Computed values

Within N12-SX, CdI2-type SiS2 in P-3m1 is found to have a calculated electronic band gap of 2.38 eV.
CISb in #59 was studied in DD-r2SCANH, where its calculated electronic band gap equals 3.11 eV.
Within PET-OMat-S (machine-learned potential), YPtMn in Pmma (remark: not the ground state; doubtful: it relaxed to a cell whose proportions differ from the given one's by over 8%) is found to have a formation energy of -0.50 eV per atom.
YGe2 in #12 was studied in optPBE-vdW, where its formation energy equals -0.53 eV per atom.
MgErCu2 in #225 was studied in r²SCAN (remark: not the ground state), where its elastic tensor component C12 equals 58.23 GPa, its elastic tensor component C44 equals 29.51 GPa, its largest local magnetic moment (spin contribution) equals 2.933 μ_B, its Poisson's ratio (Hill) equals 0.336, its isotropic aggregate V_P equals 3.859 km/s and its shear sound speed (polycrystalline) equals 1.919 km/s.
Ca2Sc2O5 in Pbam (at 6 GPa) was studied in ωB97X, where its calculated electronic band gap equals 10.30 eV.
Co2Pt2Ni in Imm2 (-1.5% biaxial strain in the (001) plane) was studied in CHGNet 0.3.0 (machine-learned potential), where its cell volume per atom equals 12.8 Å^3/atom.
Sr2AgAuO4 in C2/m was studied in HSE, where its unit cell dimension a equals 7.248 Å, its length of lattice vector b equals 9.563 Å, its c-axis lattice parameter equals 3.632 Å, its density ρ equals 7.179 g/cm3, its average nearest-neighbor distance equals 2.159 Å and its interaxial angle β in the conventional cell equals 91.56 degrees.
Within MACE-MPA-0 (machine-learned potential), MgSmPd4In2 in #166 is found to have a G_VRH of 21.35 GPa, a Young's modulus (Voigt–Reuss–Hill average) of 59.44 GPa, an elastic tensor component C11 of 147.9 GPa, an elastic tensor component C12 of 72.83 GPa, an elastic tensor component C13 of 73.47 GPa and an elastic tensor component C33 of 104.7 GPa.
In experiments on SnSSe (alloy, P-3m1), the band gap is 1.59 eV (nanostructure, diffuse reflectance). SnSSe in P63mc (+3% biaxial strain in the (0001) plane) was studied in HSE, where its calculated electronic band gap equals 1.24 eV.
Within r²SCAN, ScAsS4 in I-4 is found to have a formation energy of -0.77 eV per atom.
Sc2S3 in #70 was studied in HSE, where its onset energy of strong light absorption (abs. coeff. 10/μm) equals 3.100 eV, its reflectivity at 589 nm equals 23.38 %, its real refractive index (589 nm) equals 2.873, its extinction coefficient κ (λ = 589 nm) equals 0.000, its real refractive index (193 nm) equals 2.131 and its extinction coefficient κ (λ = 193 nm) equals 1.745.
PbCdSe2 in #123 was studied in PET-OMat-S (machine-learned potential), where its G_VRH equals 25.11 GPa, its Young's modulus (Voigt–Reuss–Hill average) equals 64.16 GPa, its elastic tensor component C11 equals 80.48 GPa, its elastic tensor component C12 equals 45.98 GPa, its elastic tensor component C13 equals 18.10 GPa and its elastic tensor component C33 equals 107.5 GPa.
Within GGA-PBEsol, Ba2PbS3 in #164 (on the lattice of Ba2CaS3) is found to have an elastic tensor component C33 of 84.78 GPa, an elastic tensor component C44 of 45.75 GPa, a Poisson's ratio (Hill) of 0.301, an isotropic aggregate V_P of 4.168 km/s, a shear sound speed (polycrystalline) of 2.223 km/s and a Debye temperature derived from elastic moduli of 242.3 K.
InCu2Sb in P4/mmm was studied in r²SCAN, where its cell volume per atom equals 19.6 Å^3/atom.
Within HSE, Fe2NiSn in #123 is found to have a calculated electronic band gap of 0.00 eV.
Cd2HgTe3 in #139 was studied in r²SCAN, where its formation energy equals -0.28 eV per atom.
Within GGA-PBEsol, NiAu2 in #63 (remark: doubtful: it relaxed to a cell whose proportions differ from the given one's by over 8%) is found to have a reflectivity at 589 nm of 62.25 %, a real refractive index (589 nm) of 2.617, an extinction coefficient κ (λ = 589 nm) of 3.827 and an extinction coefficient κ (λ = 193 nm) of 1.604.
Within HSE, PdAg in #59 is found to have a shear sound speed (polycrystalline) of 2.017 km/s and a Debye temperature derived from elastic moduli of 266.4 K.
Within r²SCAN, CdHfF6 in #147 is found to have a calculated electronic band gap of 4.34 eV.
TiTaRe2Mo2 in #44 (at 20 GPa) was studied in GGA-PBEsol, where its calculated electronic band gap equals 0.00 eV.
Within DFT-LDA, MgZnSe2 in P-6m2 is found to have a formation energy of -0.80 eV per atom.
BeCu2SiS4 in #82 was studied in GGA-PBEsol, where its cell volume per atom equals 16.3 Å^3/atom.
Within TM, ScGeNO2 in #24 (on the lattice of ScHfNO2) is found to have a calculated minimum vertical band gap of 1.003 eV.
Within r²SCAN, SnHg3Se4 in #121 is found to have a cell volume per atom of 31.7 Å^3/atom.
Within PBEsol+U, BaTiSn2O6 in P4mm is found to have a m_e* of 0.31 mₑ.
Nb3Ru4In in R-3m (-1.5% biaxial strain in the (0001) plane) was studied in r2SCAN+D3(BJ)-ATM, where its average DOS within approximately ±0.2 eV of the Fermi level equals 0.973 states/eV per atom, its strain energy per atom equals 8.272 meV atom⁻¹ and its average in-plane stress (tensile positive) equals -5.734 GPa.
Within v2-sregTM, UCuP2 in #139 is found to have an average DOS within approximately ±0.2 eV of the Fermi level of 0.855 states/eV per atom, a spin polarization near the Fermi level of 64.03 % and a largest local magnetic moment (spin contribution) of 1.813 μ_B.
Within r2SCAN+SOC, Cu2CdSiS4 in Aem2 (remark: doubtful: it includes the strain energy of another functional's geometry) is found to have a formation energy of -0.52 eV per atom.
CoNiV2As4 in P-3m1 was studied in SevenNet-l3i5 (machine-learned potential), where its formation energy equals -0.36 eV per atom.
Se2Te in #5 was studied in rev-vdW-DF2, where its cell volume per atom equals 27.5 Å^3/atom.
Within rev-vdW-DF2, SnSi4C in P3m1 (-1% biaxial strain in the (0001) plane) is found to have an average DOS within approximately ±0.4 eV of the Fermi level of 0.235 states/eV per atom, a strain energy per atom of 1.589 meV atom⁻¹ and an average in-plane stress (tensile positive) of -1.448 GPa.